[DFT (PBE)] InGaN2 (space group P-4m2): average volume per atom = 13.8 A^3/atom
[PET-OMAD-S+D3(BJ) (machine-learned potential)] 2H-WSe2 (space group P63/mmc), +2.4% biaxial strain in the (0001) plane: average volume per atom = 19.5 A^3/atom [experimental value: unstrained WSe2 (P63/mmc): volume = 20.15 Å³/atom (diffraction)]
[DFT (PBEsol)] Fe3Co5 (space group #25) (remark: doubtful): average volume per atom = 10.1 A^3/atom
[DFT (PBE)] ordered Ta0.5Nb0.5N (space group #26): average volume per atom = 13.0 A^3/atom
[DFT (PBE)] delafossite CuTaN2, -2% uniaxial deformation along [1-100]: average volume per atom = 12.5 A^3/atom [experimental value: unstrained CuTaN2 (R-3m): volume = 12.38 Å³/atom (293 K, diffraction)]
[LAK] EuGe2-type CaSi2: average volume per atom = 21.7 A^3/atom [experimental value: volume = 22.25 Å³/atom (diffraction)]
[PET-OMat-S (machine-learned potential)] LiCoOSe (space group R3m), at 6 GPa: average volume per atom = 11.7 A^3/atom
[MACE-MPA-0 (machine-learned potential)] antiperovskite ZnCNi3, biaxially strained by +2% in the (001) plane: average volume per atom = 10.9 A^3/atom
[DFT (PBE)] ScGa2BAs4 (space group Pm): average volume per atom = 22.3 A^3/atom
[PET-OMat-S (machine-learned potential)] ordered Cd0.25Zn0.75O (space group #8): average volume per atom = 13.5 A^3/atom
[DFT (PBEsol)] Fe3Se4 (space group #12), magnetic moments reversed on every other (010) plane: average volume per atom = 15.0 A^3/atom [experimental value: Fe3Se4 (C2/m): volume = 17.70 Å³/atom (diffraction)]
[DFT (LDA)] wurtzite AlN (space group #186): average volume per atom = 10.2 A^3/atom [experimental value: volume = 10.43 Å³/atom (diffraction)]
[PET-OMat-S (machine-learned potential)] ordered Ge0.125Si0.875 (space group #160), biaxially strained by +1.6% in the (0001) plane: average volume per atom = 21.3 A^3/atom
[DFT (PBE)] LuAlO3 (space group R-3c): average volume per atom = 10.0 A^3/atom
[DFT (PBEsol)] PtNiGeSi (space group #11), -1.5% uniaxial deformation along [010]: average volume per atom = 14.0 A^3/atom
[PBE+D3] Cu2PbSnTe4 (space group #82), biaxially strained by +2.4% in the (100) plane: average volume per atom = 33.3 A^3/atom
[DFT (r2SCAN)] KTaS3 (space group #160), under 2 GPa pressure: average volume per atom = 22.7 A^3/atom
[DFT (PBE)] Fe13Co3 (space group #123): average volume per atom = 11.6 A^3/atom
[PW91] ordered Zr0.5Ti0.5N (space group #187): average volume per atom = 10.8 A^3/atom
[DFT (PBEsol)] CdBi2 (space group #98): average volume per atom = 33.3 A^3/atom
[LAK] Pt3In2 (space group #194): average volume per atom = 20.0 A^3/atom
[PET-OMat-S (machine-learned potential)] Cd2NbC2 (space group #44): average volume per atom = 19.0 A^3/atom
[PBE+D3(BJ)] ordered Sn0.5Si0.5O2 (space group #65), biaxially strained by -1% in the (001) plane: average volume per atom = 10.0 A^3/atom
[SevenNet-l3i5 (machine-learned potential)] SrPbZrHfO6 (space group #6): average volume per atom = 14.7 A^3/atom
[MS2] Ti2TaCu3 (space group #156), under 15 GPa pressure: average volume per atom = 13.3 A^3/atom
[DFT (LDA)] Ru5Ir (space group #187): average volume per atom = 13.3 A^3/atom
[PET-OMat-S (machine-learned potential)] TiVO4 (space group #65), biaxially strained by +0.5% in the (010) plane: average volume per atom = 10.6 A^3/atom
[PET-OMat-S (machine-learned potential)] Li2BiSbS4 (space group Pmma), at 0.5 GPa: average volume per atom = 21.5 A^3/atom
[DFT (PBEsol)] Ba2TiSnO6 (space group #123), biaxially strained by +1% in the (001) plane: average volume per atom = 13.5 A^3/atom
[DFT (PBEsol)] inverse Heusler Mn2CoAl, biaxially strained by +0.8% in the (001) plane (remark: doubtful): average volume per atom = 11.3 A^3/atom
[DFT (r2SCAN)] NbW2GeSi5 (space group #8): average volume per atom = 14.1 A^3/atom
[CHGNet 0.3.0 (machine-learned potential)] NbWO5 (space group #38): average volume per atom = 14.3 A^3/atom